[PBE] trigonal HfZrTiN3 [P3m1, #156], +1.5% biaxial strain in the (0001) plane: average volume per atom = 11.4 Å³/atom
[PBEsol] PbFCl-type ZrOS, +1% uniaxial strain along [110]: average volume per atom = 13.5 Å³/atom; vs experiment: unstrained ZrOS (P213): volume = 15.40 Å³/atom (diffraction)